formula & space group & system & functional & result & measured \\
\hline
C$_{15}$H$_7$Cl$_2$N$_4$O$_2$ & P2$_1$/c, No. 14 & under 0.5 GPa pressure & r2SCAN+D3(BJ) & lowest optical phonon frequency at Γ (imaginary shown as negative) 25.94 cm-1 & - \\
SnPb$_2$SrTe$_3$S & Pm, No. 6 & uniaxial strain ε = +1% along [100] & DFT-r2SCAN & direction-averaged hole mass m$_h$ (harmonic mean) 0.156 m0; energy difference ΔE with respect to the unstrained lattice 0.311 meV atom⁻¹; uniaxial stress σ (positive in tension) 0.313 GPa & - \\
HfBaSe$_3$ & P6$_3$/mmc, No. 194 & - & HSE12s & calculated E$_g$^dir 0.248 eV & - \\
InGaZn$_2$ & Pmma, No. 51 & - & optB88-vdW & DOS within ~0.2 eV of E$_F$ 0.338 states/eV per atom & - \\
In$_2$GeS$_4$ & I$\bar{4}$m2, No. 119 & under 2 GPa pressure & DFT-r2SCAN & DOS within ~0.2 eV of E$_F$ 0.127 states/eV per atom & - \\
TaRuO$_4$ & P2/c, No. 13 & - & DFT-HSE06 & net spin moment 0.17 μ_B/atom & - \\
LiNbIrAl & P-43m & - & SevenNet-0 (machine-learned potential) & maximum zone-centre phonon frequency ω$_{max}$ of the modelled cell 469.2 cm-1; relative energy vs. F$\bar{4}$3m ordering 144.5 meV atom⁻¹ & - \\
Pd$_2$Co$_9$Fe & P3m1, No. 156 & cell parameters taken from FeCo$_9$Ni$_2$ & DFT-r2SCAN & net spin moment 1.57 μ_B/atom & - \\
TiCaH$_4$ & R$\bar{3}$m, No. 166 & cell parameters taken from SrTiH$_4$ & MACE-MPA-0 (machine-learned potential) & Voigt–Reuss–Hill shear modulus 37.10 GPa; isotropic Young's modulus in the Voigt–Reuss–Hill (VRH) scheme 83.94 GPa; C$_{11}$ 82.66 GPa; C$_{12}$ 13.88 GPa; C$_{13}$ 12.46 GPa; C$_{33}$ 99.49 GPa & - \\
Al$_3$Ru$_2$ & I4/mmm, No. 139 & under 7.5 GPa pressure & CHGNet 0.3.0 (machine-learned potential) & V/N 13.3 Å3/atom & - \\
K2MnS2 & Ibam & +0.75% uniaxial strain along [100] & DFT-r2SCAN & net spin moment 1.00 μ_B/atom & - \\
CoCu$_2$I$_4$ & Fmm2, No. 42 & (001) in-plane biaxial strain of +1.5% & DFT-r2SCAN & maximum spin magnetic moment on a single atom 2.399 μB; median optical excitation energy 5.378 eV; energy difference ΔE with respect to the unstrained lattice 1.165 meV atom⁻¹; average of the two in-plane principal stresses (tension taken as positive) 0.417 GPa & - \\
InMoMg$_2$O$_6$ & R3, No. 146 & (0001) in-plane biaxial strain of +1% & DFT-HSE06 & calculated E$_g$ 0.00 eV & - \\
2H-NbS2 & P63/mmc & started as trigonal prismatic (2H) & r2SCAN+D3(BJ) & C$_{33}$ 51.95 GPa; C$_{44}$ 6.92 GPa; energy relative to the P63/mmc phase -2.36 meV atom⁻¹; Poisson's ratio (Voigt–Reuss–Hill average) 0.298 & - \\
CsInMo2O8 & P-3m1 & -2.4% uniaxial strain along [11-20] & DFT-PBEsol & V/N 19.9 Å3/atom & - \\
NiNbO3 & R-3c & - & DFT-r2SCAN & net spin moment 0.20 μ_B/atom & - \\
LiYNiSn & F-43m & - & DFT-HSE06 & calculated E$_g$ 0.64 eV & - \\
AlLiO$_2$ & Aem2, No. 39 & - & DFT-HSE06 & V/N 10.2 Å3/atom & AlLiO2 (P41212): volume 10.52 Å³/atom (diffraction) \\
VNbI$_6$ & P$\bar{3}$1m, No. 162 & uniaxial strain ε = +0.75% along [11$\bar{2}$0] & rev-vdW-DF2 & DOS within ~0.2 eV of E$_F$ 0.902 states/eV per atom; spin polarization near E$_F$ 6.16 %; maximum spin magnetic moment on a single atom 2.166 μB; energy difference ΔE with respect to the unstrained lattice 0.118 meV atom⁻¹; uniaxial stress σ (positive in tension) 0.166 GPa & - \\
HgCd3S4 & R3m & on the lattice of HgZn3S4 & DFT-HSE06 & calculated E$_g$ 1.89 eV & - \\
SnGe & Amm2, No. 38 & uniaxial strain ε = -0.5% along [100] & DFT (LDA) & DOS within ~0.2 eV of E$_F$ 0.372 states/eV per atom; uniaxial stress σ (positive in tension) -0.584 GPa & - \\
ZnTa2O6 & C2 & - & DFT-HSE06 & calculated E$_g$ 5.53 eV & ZnTa2O6 (Pbcn): band gap 4.36 eV \\
Al$_5$In$_3$N$_7$P & P3m1, No. 156 & - & BEEF-vdW & DOS within ~0.4 eV of E$_F$ 0.123 states/eV per atom & - \\
GdTe$_2$ & P4/nmm, No. 129 & uniaxial strain ε = +2% along [001] & mBEEF & calculated E$_g$ 0.00 eV & - \\